HSE06 run on calcio-olivine (dicalcium silicate) finished: atomic volume = 13.8 Å3/atom [lab value: volume = 13.81 Å³/atom (diffraction)]
r2SCAN+rVV10 run on trigonal Cd2SrCl6 (P-31m) finished: atomic volume = 27.0 Å3/atom
r2SCAN+rVV10 run on Na3SnTaSi3O12 (Cc) finished: atomic volume = 12.8 Å3/atom
r2SCAN+rVV10 run on CuGeAsTe (Pmn21) finished: atomic volume = 24.0 Å3/atom
r2SCAN run on tetragonal bismuth copper oxyselenide (P4/nmm) finished: atomic volume = 17.3 Å3/atom
r2SCAN run on orthorhombic Lu2Ba3O6 (Cmce) finished: atomic volume = 18.0 Å3/atom
r2SCAN run on orthorhombic Zn4La (Cmcm) finished: atomic volume = 19.1 Å3/atom [lab value: volume = 20.01 Å³/atom (296 K, diffraction)]
r2SCAN+rVV10 run on orthorhombic TaSbO4 (Pbcn) finished: atomic volume = 13.8 Å3/atom [lab value: TaSbO4 (Pnna): volume = 13.37 Å³/atom (diffraction)]
r2SCAN run on monoclinic Al8Ti24C32O (Cm), no spin finished: atomic volume = 10.0 Å3/atom
r2SCAN+rVV10 run on alpha-magnesium chloride (R-3m) finished: atomic volume = 22.1 Å3/atom [lab value: volume = 21.88 Å³/atom (diffraction)]
r2SCAN+rVV10 run on tetragonal SnCaSe2 (I41/amd) finished: atomic volume = 26.6 Å3/atom
r2SCAN run on Hf6RuSb2 (P-62m) finished: atomic volume = 21.0 Å3/atom
r2SCAN+rVV10 run on MnGa4 (Im-3m) finished: atomic volume = 17.1 Å3/atom
PBE0 run on orthorhombic TaLu3O7 (C2221) finished: atomic volume = 12.8 Å3/atom
r2SCAN run on orthorhombic ordered Mg0.5Zn0.5Se (Pmn21) finished: atomic volume = 24.5 Å3/atom
r2SCAN run on cubic Ta4Ba3O12 (Im-3m) finished: atomic volume = 13.9 Å3/atom
r2SCAN run on orthorhombic AlGa2N3 (Cmc21) finished: atomic volume = 11.1 Å3/atom
PBEsol run on Nb3Cr3N (Fd-3m) finished: atomic volume = 13.1 Å3/atom
r2SCAN run on rhombohedral Y6SeO12 (R-3) finished: atomic volume = 13.2 Å3/atom
r2SCAN run on epsilon-tricopper antimonide finished: atomic volume = 14.6 Å3/atom
optB86b-vdW run on triclinic Se12ClF71 (P1) finished: atomic volume = 14.2 Å3/atom
r2SCAN+rVV10 run on hexagonal InMgGd (P-62m) finished: atomic volume = 25.6 Å3/atom
r2SCAN run on monoclinic CoV15C8 (Cm) finished: atomic volume = 10.7 Å3/atom
HSE06 run on tetragonal SnBe2GeP4 (I-4) finished: atomic volume = 18.5 Å3/atom
r2SCAN run on monoclinic Sn16Cu47Fe (Cm) finished: atomic volume = 14.1 Å3/atom
r2SCAN+rVV10 run on tetragonal Cu2AgSbSe4 (I-42m) finished: atomic volume = 23.8 Å3/atom
r2SCAN run on La3SbN2 (P-3m1) finished: atomic volume = 22.8 Å3/atom
r2SCAN+rVV10 run on tetragonal Mn2CaF6 (P42/mnm) finished: atomic volume = 13.8 Å3/atom
HSE06 run on yttrium orthoaluminate perovskite finished: atomic volume = 10.1 Å3/atom [lab value: YAlO3 (P63/mmc): volume = 12.34 Å³/atom (diffraction)]
HSE06 run on cubic ScY3O6 (Ia-3) finished: atomic volume = 14.1 Å3/atom
r2SCAN run on 6H-Ir2CoBa3O9 finished: atomic volume = 13.5 Å3/atom
r2SCAN+rVV10 run on Zn2GeO4 (Pnma) finished: atomic volume = 12.8 Å3/atom [lab value: Zn2GeO4 (R-3): volume = 13.41 Å³/atom (diffraction)]